In experiments on YNbO4 (C2/c), the band gap is 4.4 eV (transmittance). We ran HSE06@PBE on YNbO4 (yttrium niobate) (space group P2_1, No. 4) and found that its calculated bandgap is 4.70 eV.
We ran DFT (r2SCAN) on ILiO4 (space group I4_1/a, No. 88) (remark: doubtful: it includes the strain energy of another functional's geometry) and found that its formation enthalpy is -0.74 eV/atom.
When CNNbZr (space group R3m, No. 160) ((0001)-plane biaxial strain: -1%) is calculated with DFT (PBEsol), the strain along the (0001) plane normal is 0.760 %.
We ran DFT (PBEsol) on O6Pb2SnTi (space group Pmm2, No. 25) and found that its average electron effective mass is 0.60 m₀.
We ran DFT (PBEsol) on SrRuO3 (space group Pnma) (-1.2% biaxial strain in the (100) plane) and found that its average DOS within approximately ±0.4 eV of the Fermi level is 0.819 states/eV per atom, its energy relative to the unstrained structure is 2.642 meV per atom and its mean biaxial stress (tension positive) is -2.730 GPa.
When ordered Al0.5In0.5BSb2 (space group P-4m2, No. 115) ((110)-plane biaxial strain: +2%) is calculated with PET-OMat-S (machine-learned potential), the energy relative to the unstrained structure is 5.048 meV per atom and the mean biaxial stress (tension positive) is 1.620 GPa.
When In (space group Im-3m) is calculated with MACE-MPA-0 (machine-learned potential), the single-crystal elastic constant C11 is 32.32 GPa, the single-crystal elastic constant C12 is 33.88 GPa and the single-crystal elastic constant C44 is 6.02 GPa.
When BaO6PbTi2 (space group Pmm2, No. 25) is calculated with PBE0, the calculated lowest direct bandgap is 4.702 eV.
When SbTe (space group Fm-3m, No. 225) (R-3m before relaxation) is calculated with DFT (LDA), the bulk modulus B0 is 59 GPa.
We ran hybrid DFT (HSE06) on MgMnS2 (space group C2/m, No. 12) and found that its magnetic moment per atom is 0.00 μ_B/atom.
When VSi4C4Sn (space group P3m1) is calculated with DFT (PBE), the mean atomic volume is 13.1 Å^3/atom.
We ran DFT (r2SCAN) on Al8Cu3Ir (space group C222, No. 21) ((010)-plane biaxial strain: -1.5%) and found that its cell parameter a is 4.787 Å, its unit cell dimension b is 8.561 Å, its unit-cell edge length c is 8.478 Å, its crystal density is 5.723 g cm⁻³, its mean distance to the closest neighbouring atom is 2.503 Å and its min. Ir–1NN distance is 2.394 Å.
We ran DFT (PBEsol) on C2N3Ti5 (space group R-3m, No. 166) ((0001)-plane biaxial strain: -1%) and found that its mean atomic volume is 9.4 Å^3/atom.
When ZrW4N5 (space group I4/m) is calculated with DFT (PBEsol), the formation enthalpy is -0.46 eV/atom.
When Fe3Co2Ni (space group P4/mmm) (+1.5% biaxial strain in the (001) plane) is calculated with DFT (PBE), the average DOS within approximately ±0.2 eV of the Fermi level is 1.061 states/eV per atom, the spin polarization P close to the Fermi level is -71.34 %, the maximum atom-resolved spin moment is 2.771 Bohr magnetons, the energy relative to the unstrained structure is 2.514 meV per atom and the mean biaxial stress (tension positive) is 2.094 GPa.
When AlCuO6Sn2 (space group R3, No. 146) is calculated with MACE-MPA-0 (machine-learned potential), the bulk modulus B0 is 166 GPa.